According to r2SCAN, the Zn_In defect (site 4 of 5) in In5Ga2As7 (Cm) (site fraction 1/15) has a unit cell dimension a of 7.297 Å, a b-axis lattice constant of 4.213 Å, a unit-cell edge length c of 24.24 Å, an average bond length at the dopant site (4 nearest neighbors) of 2.460 Å and a change in cell volume per atom of -1.363 %.
At the r2SCAN level, the Au_Mo defect in Cr3Si-type Mo3Si (site fraction 1/24) shows a unit cell dimension a of 4.897 Å, an average bond length at the dopant site (14 nearest neighbors) of 2.875 Å and a change in cell volume per atom of 0.745 %.
According to PBEsol, the Al_Co defect (site 6 of 6) in Co6AgCu7 (Amm2) (with 8.33% aluminum) has a unit cell dimension a of 4.110 Å, a b-axis lattice constant of 2.520 Å, a unit-cell edge length c of 30.93 Å, an average bond length at the dopant site (12 nearest neighbors) of 2.518 Å and a change in cell volume per atom of 0.792 %.
At the r2SCAN level, the C_N defect (site 2 of 5) in In3Ga3N5As (P3m1) (site fraction 1/20) shows a unit cell dimension a of 3.478 Å, a unit-cell edge length c of 17.37 Å, an average bond length at the dopant site (4 nearest neighbors) of 2.125 Å and a change in cell volume per atom of -0.105 %.
According to r2SCAN, YPd4Zn8 (C2/m) has a unit cell dimension a of 10.20 Å, a b-axis lattice constant of 8.680 Å and a unit-cell edge length c of 5.411 Å.
According to r2SCAN, W3MoSi8 (Cmmm) has a unit cell dimension a of 6.426 Å, a b-axis lattice constant of 15.61 Å and a unit-cell edge length c of 3.211 Å.
According to r2SCAN, the In_Ge defect in Ta2V2GeSi (P4mm) (site fraction 1/4) has a unit cell dimension a of 3.577 Å, a unit-cell edge length c of 7.096 Å, an average bond length at the dopant site (9 nearest neighbors) of 2.708 Å and a change in cell volume per atom of 2.074 %.
According to r2SCAN, a vanadium atom occupying a Mo lattice site (site 3 of 3) in HfMoN2 (P312) (site fraction 1/9) has a unit cell dimension a of 5.116 Å, a unit-cell edge length c of 5.747 Å, an average bond length at the dopant site (6 nearest neighbors) of 2.172 Å and a change in cell volume per atom of -0.482 %.
As measured, AgP2BiS6 (P-1) has a = 6.383, b = 7.144, c = 9.537 Å (single crystal, 298 K, single-crystal X-ray diffraction, on the paper's own axes). According to r2SCAN, AgP2BiS6 (P-1) has a unit cell dimension a of 6.456 Å, a b-axis lattice constant of 7.348 Å and a unit-cell edge length c of 9.812 Å.
According to r2SCAN, the Cs_K defect (site 2 of 2) in K2Cu2GeS4 (P2/c) (site fraction 1/8) has a unit cell dimension a of 7.163 Å, a b-axis lattice constant of 5.379 Å, a unit-cell edge length c of 11.14 Å, an average bond length at the dopant site (18 nearest neighbors) of 3.669 Å and a change in cell volume per atom of 2.068 %.
According to r2SCAN, Hf3Ti2NbO10 (Cm) has a unit cell dimension a of 10.11 Å, a b-axis lattice constant of 3.880 Å and a unit-cell edge length c of 10.72 Å.
At the r2SCAN level, the N_S defect (site 2 of 3) in a sheet of ordered SnS1.5Te0.5 (site fraction 1/18) shows a unit cell dimension a of 3.723 Å, a b-axis lattice constant of 6.515 Å, a thickness between the outermost atoms of 3.501 Å, an average bond length at the dopant site (3 nearest neighbors) of 2.105 Å and a change in the in-plane area per atom of -2.185 %.
Experiment gives VPt (Pmma) a = 4.42 Å (on the paper's own axes). At the r2SCAN level, B19 VPt (Pmma) shows a unit cell dimension a of 4.379 Å, a b-axis lattice constant of 2.680 Å, a unit-cell edge length c of 4.777 Å, a mass density of 14.57 g/cc, a ⟨d_NN⟩ of 2.665 Å and a minimum interatomic distance of 2.665 Å.
According to HSE06, the Na_Rb defect in RbH2SeI (Pmma) (site fraction 1/8) has a unit cell dimension a of 10.04 Å, a b-axis lattice constant of 5.128 Å, a unit-cell edge length c of 6.715 Å, an average bond length at the dopant site (10 nearest neighbors) of 3.648 Å and a change in cell volume per atom of -2.673 %.
According to r2SCAN, the Pb_Ag defect (site 2 of 2) in BeAg2GeO4 (I-4) (site fraction 1/8) has a unit cell dimension a of 5.036 Å, a unit-cell edge length c of 7.646 Å, an average bond length at the dopant site (4 nearest neighbors) of 2.476 Å and a change in cell volume per atom of 2.678 %.
According to PBEsol, a (10-11) film of Ta5Nb2Ni6 (thickness: approx. 8 Å, indexing: ordered cell) has a unit cell dimension a of 4.866 Å, a b-axis lattice constant of 18.02 Å, a ⟨d_NN⟩ of 2.504 Å and a thickness between the outermost atoms of 7.540 Å.
At the r2SCAN level, IrRh2Al8 (P1) shows a unit cell dimension a of 4.199 Å, a b-axis lattice constant of 5.019 Å and a unit-cell edge length c of 8.670 Å.
At the PBEsol level, a (110) film of La3PdZn (about 10 Å thick (on the ordered crystal's own axes)) shows a unit cell dimension a of 5.717 Å, a b-axis lattice constant of 9.031 Å, a ⟨d_NN⟩ of 2.843 Å and a thickness between the outermost atoms of 8.840 Å.
At the r2SCAN+D3(BJ) level, TaW3Se8 (Imm2) shows a unit cell dimension a of 3.338 Å, a b-axis lattice constant of 25.91 Å and a unit-cell edge length c of 5.781 Å.
At the HSE06 level, the S_Br defect in KHBr2 (I4/mcm) (site fraction 1/16) shows a unit cell dimension a of 7.400 Å, a unit-cell edge length c of 8.519 Å, an average nearest-neighbor distance at the doped site of 1.372 Å and a change in cell volume per atom of 0.918 %.
According to r2SCAN, Ti6Ga2N (P4/mmm) has a unit cell dimension a of 4.080 Å, a unit-cell edge length c of 8.023 Å, a mass density of 5.479 g/cc, a ⟨d_NN⟩ of 2.400 Å and an average nearest-neighbor distance for titanium atoms of 2.312 Å.
At the r2SCAN level, Cu3Zn (I4/mmm) shows a unit cell dimension a of 3.633 Å and a unit-cell edge length c of 7.221 Å.
At the r2SCAN level, Sr3CaAl8 (Cm) shows a unit cell dimension a of 10.02 Å, a b-axis lattice constant of 5.783 Å and a unit-cell edge length c of 10.06 Å.
According to r2SCAN, NbNi6In (P4/mmm) has a unit cell dimension a of 3.669 Å, a unit-cell edge length c of 7.318 Å, a mass density of 9.436 g/cc, a ⟨d_NN⟩ of 2.555 Å and an average distance between Nb and its 12 nearest neighbours of 2.559 Å.